Cs4BaNi3F12 in R-3m by PBE+U => length of lattice vector a 6.447 Å, lattice parameter c 32.00 Å
TiW in Pm-3m by PBE => length of lattice vector a 3.178 Å, D_calc 11.99 g/cm^3, mean nearest-neighbour (NN) spacing 2.752 Å, shortest bond length from W to its first coordination sphere 2.752 Å, distance from W to its farthest first-shell neighbor 2.752 Å
Mo2P in I41/amd by PBE => length of lattice vector a 4.783 Å, lattice parameter c 8.189 Å, D_calc 7.902 g/cm^3, mean nearest-neighbour (NN) spacing 2.429 Å
chalcopyrite MgSiP2 in I-42d by PBEsol => length of lattice vector a 5.735 Å, lattice parameter c 10.08 Å, D_calc 2.292 g/cm^3, mean nearest-neighbour (NN) spacing 2.322 Å [observed: a = 5.72, c = 10.11 Å, density = 2.3 g/cm³ (chalcopyrite, 298 K, X-ray)]
TiSiN2O in Cc, No. 9, (010) plane strained biaxially by +2.4% by r2SCAN => length of lattice vector a 9.775 Å, unit cell dimension b 5.645 Å, lattice parameter c 5.206 Å, D_calc 2.774 g/cm^3, mean nearest-neighbour (NN) spacing 1.717 Å, shortest bond length from Ti to its first coordination sphere 1.838 Å
W2TaReS8 in P-6m2, No. 187 by PBE+D3(BJ) => length of lattice vector a 3.206 Å, lattice parameter c 23.87 Å, D_calc 7.747 g/cm^3, mean nearest-neighbour (NN) spacing 2.417 Å, shortest bond length from W to its first coordination sphere 2.417 Å, distance from W to its farthest first-shell neighbor 2.420 Å
ErFe2Au2Al8 in Cmcm, No. 63 by PBE => length of lattice vector a 9.014 Å, unit cell dimension b 10.29 Å, lattice parameter c 9.027 Å
LiNbS2 in P-6m2, No. 187, (0001) plane strained biaxially by -1% by PBEsol => length of lattice vector a 3.254 Å, lattice parameter c 26.84 Å, D_calc 4.425 g/cm^3, mean nearest-neighbour (NN) spacing 2.459 Å, shortest bond length from Nb to its first coordination sphere 2.459 Å, distance from Nb to its farthest first-shell neighbor 2.527 Å